rock-salt NaCl: theory against experiment

### Grüneisen parameter at 300 K
| source | value | notes |
|---|---|---|
| lab | 1.57 | 283 K |
| lab | 1.56 | 295 K, quoted experimental value |
| PET-OMAD-S (machine-learned potential) | 1.547 | calculated |
| DFT (LDA) | 1.612 | calculated |
| r²SCAN+rVV10, quasi-harmonic to first order | 1.58 | calculated |
| DFT-PBEsol | 1.643 | calculated |
| DFT-PBE | 1.706 | calculated |

### Transverse speed of sound
| source | value | notes |
|---|---|---|
| lab | 2.7 km/s | 298 K |
| lab | 2.611 km/s | rock salt, 298 K, Hill average of measured single-crystal constants, ultrasonic pulse |
| lab | 2.71 km/s | rock salt, 293 K |
| lab | 2.612 km/s | rock salt, 300 K, Hill average of measured single-crystal constants, ultrasonic pulse |
| SevenNet-0 (machine-learned potential) | 2.563 km/s | calculated |
| DFT-r2SCAN | 2.79 km/s | calculated |
| DFT-PBEsol | 2.634 km/s | calculated |
| PBE+D3 | 2.69 km/s | calculated |
| PBEsol+D3(BJ) | 2.779 km/s | calculated |
| DFT (LDA) | 2.74 km/s | calculated |
| vdW-DF2 | 2.75 km/s | calculated |
| BEEF-vdW | 2.71 km/s | calculated |
| RPBE | 2.52 km/s | calculated |
| DFT-PBE | 2.609 km/s | calculated |
| SCAN | 2.89 km/s | calculated |
| r²SCAN+D3 | 2.85 km/s | calculated |
| r²SCAN+rVV10 | 2.84 km/s | calculated |
| r²SCAN+D4 | 2.81 km/s | calculated |

### Electronic dielectric constant
| source | value | notes |
|---|---|---|
| lab | 2.25 | NaCl structure, square of refractive index |
| lab | 2.32 | squared refractive index extrapolated from visible to infinite wavelength |
| lab | 2.35 | - |
| lab | 2.34 | - |
| PBE+D2 | 2.503 | calculated |
| r²SCAN shifted to the HSE06 gap | 2.51 | calculated |
| BLYP | 2.43 | calculated |
| r²SCAN0 | 2.34 | calculated |
| PBE0 | 2.37 | calculated |
| revPBE | 2.38 | calculated |
| DFT-PBEsol | 2.568 | calculated |
| r²SCANh | 2.38 | calculated |
| DFT-r2SCAN | 2.41 | calculated |
| DFT-HSE06 | 2.38 | calculated |
| DFT-PBE | 2.485 | calculated |
| DFT (LDA) | 2.674 | calculated |
| revPBE+D3 | 2.48 | calculated |
| PBE+D3(BJ) | 2.531 | calculated |